* Zn2Au4YMg, (11-20) slab, approx. thickness 9 Å, Ag instead of the outermost Au: HISS vacuum work function 3.98 eV
* orthorhombic Bi2Pd4Hf3Sb2 in Fmm2, No. 42, tantalum incorporated on the hafnium sublattice (site 2 of 2), 1/9 substitution: HSE06 hybrid DFT calculated largest energy gap near the Fermi level 0.448 eV, calculated HOMO-LUMO energy gap ΔE_HL 0.000 eV
* trigonal Zn2Ni3Hf in P-3m1, No. 164, copper incorporated on the zinc sublattice (next to 3 Hf, 8 Ni and 3 Zn), 1/12 substitution: DFT (PBEsol) average DOS within approximately ±0.4 eV of the Fermi level 0.606 states/eV per atom
* triclinic Ta2NiF12 in P-1, No. 2, isolated sheet, 1-layer slab: HSE03 ionization energy 10.13 eV
* orthorhombic AlGa5As2Sb4 in Pmm2, No. 25, neutral arsenic on the gallium site (site 1 of 5), pure-element reservoirs, 24-atom supercell: DFT (PBEsol) ΔE_f 1.49 eV
* Mg2Ge in P31m, neutral Ge vacancy (site 2 of 2), 27-atom cell: r2SCAN meta-GGA average DOS within approximately ±0.4 eV of the Fermi level 0.247 states/eV per atom
* orthorhombic CoTaSi in Pnma, No. 62, titanium incorporated on the tantalum sublattice, 1/8 substitution: HSE06 hybrid DFT substitution energy -0.23 eV
* orthorhombic Pt2Hf3Sc in Pmc21, No. 26: PET-OMat-S (machine-learned potential) mean atomic volume 20.5 Å³ per atom
* cubic FeSeS in P213, No. 198, (001) surface, 13.8 Å slab: DFT-LDA ionization energy 5.10 eV
* monoclinic InTi3N in C2/m, No. 12, (100) surface, 4.4 Å slab: r2SCAN meta-GGA surface energy γ 1.62 J/m^2
* hexagonal In3Zr5 in P63/mcm, No. 193: r2SCAN meta-GGA average DOS within approximately ±0.4 eV of the Fermi level 0.968 states/eV per atom
* tetragonal Ni2Pd9Te in P4/mmm, No. 123, neutral tellurium on the palladium site (site 4 of 4), 24 atoms/cell: HSE12 highest spin moment of any atom 1.664 μ_B
* tetragonal GaLiO2 in I-42d, No. 122, neutral oxygen vacancy defect, 32 atoms/cell: HSE06 hybrid DFT calculated largest energy gap near the Fermi level 4.038 eV, calculated HOMO-LUMO energy gap ΔE_HL 4.038 eV [observed: undoped GaLiO2 (orthorhombic, Pna21): band gap 5.6 eV]
* RhMnTiHf, (110) slab, slab thickness of about 9 Å: DFT (PBEsol) lattice parameter a 4.351 Å, cell length b 6.212 Å, mean nearest-neighbour (NN) spacing 2.552 Å, out-of-plane distance between the outermost atoms 6.822 Å
* orthorhombic VOBr2 in Immm, No. 71, isolated sheet, number of layers: 3: r2SCAN+rVV10 highest spin moment of any atom 0.905 μ_B
* orthorhombic Li2SiO3 in Cmc21, No. 36: DFT (PBEsol) mean atomic volume 9.8 Å³ per atom [observed: volume 9.84 Å³/atom (diffraction)]